Calculated properties

At the r2SCAN shifted to the HSE06 gap level, Ba$_3$ScAl$_2$O$_8$ (#12) shows a long-wavelength limit of the optical refractive index n$_∞$ of 1.93, a high-frequency dielectric constant of 3.74, a n(589 nm) of 2.12, a static electronic birefringence of 0.260, an optical birefringence at 589 nm of 0.612 and a threshold energy for direct absorption of 1 per micrometer of 2.34 eV.
According to r2SCAN + SOC, KLiV2O6 (C2/c) has a spin-orbit-induced spin splitting in the valence band of 0.00 meV, a valence-band spin-splitting coefficient α of 0.00 eV Å, a conduction-band spin splitting of 0.00 meV and a spin-splitting coefficient α$_{CB}$ of 0.00 eV Å.
According to r2SCAN, Mn$_2$FeCo (#216) has an electronic DOS at the Fermi energy of 0.87 per eV per atom.
According to r2SCAN, Y$_6$GeSe$_3$S$_2$ (#12) has an unscreened plasma energy of the conduction electrons of 4.23 eV, a minimum unscreened ħω_p over polarizations of 3.69 eV, an energy of the lowest plasmon mode of 1.93 eV, a width of the transparency window above the plasmon of 0.00 eV, a solar absorptance at zero transmittance of 48 % and a daylight transmission at 10 nm thickness of 66 %.
At the r2SCAN + SOC level, CdSnGeO$_5$ (#15) shows a spin-orbit-induced spin splitting in the valence band of 0.00 meV, a valence-band spin-splitting coefficient α of 0.00 eV Å, a conduction-band spin splitting of 0.00 meV and a spin-splitting coefficient α$_{CB}$ of 0.00 eV Å.
According to r2SCAN, PbSiF6 (R-3m) has a m*$_{DOS}$ (electrons) of 1.7 m₀, a N$_c$ at 300 K of 5.7e+19 cm^-3, a spacing of the two lowest CBs of 1.33 eV, a valence-band hole effective mass of 1.8 m₀, a valence-band density-of-states effective mass of 7.3 m₀ and an effective density of states for holes at T = 300 K of 4.9e+20 cm^-3.
At the r2SCAN level, LaNi3Ge2 (P63/mmc) shows an average atomic basin volume of lanthanum from Bader analysis of 22.3 Å3, an average atomic basin volume of nickel from Bader analysis of 13.1 Å3 and an average atomic basin volume of germanium from Bader analysis of 17.7 Å3.
According to r2SCAN, Sr$_2$PtInO$_6$ (#225) has a μ_Pt of 0.33 Bohr magnetons and a μ_O of 0.09 Bohr magnetons.
At the r2SCAN level, FePtAu$_2$ (#99) shows an electronic DOS at the Fermi energy of 0.53 per eV per atom.
At the r2SCAN level, SrMg$_4$Pt$_2$ (#136) shows a DOS at E$_F$ with SOC of 0.42 per eV per atom.
According to HSE06, Sr2SnBiP (P21/m) has a calculated band-gap energy of 0.59 eV.
At the r2SCAN level, Ta11Ga4 (P2/m) shows a mean atoms-in-molecules (AIM) charge on Ta of 0.28 e and a mean atoms-in-molecules (AIM) charge on Ga of -0.78 e.
According to r2SCAN, W$_4$Mn$_3$ (#191) has an imaginary part of the interband dielectric function at 3 eV of 20 and an imaginary part of the interband dielectric function at 5 eV of 14.
At the r2SCAN level, Sr$_2$Ir$_2$Cu (#71) shows an elastic modulus c$_{44}$ of 25.7 GPa, an elastic modulus c$_{55}$ of 27.2 GPa and an elastic modulus c$_{66}$ of 42.5 GPa.
At the r2SCAN level, RbCuZrS3 (Cmcm) shows a calculated minimum direct band gap of 0.85 eV. In experiments on RbCuZrS3 (Cmcm), the band gap is 1.44 eV (diffuse reflectance).
At the r2SCAN level, NaCuScCl$_6$ (#5) shows a calculated minimum direct band gap of 1.02 eV.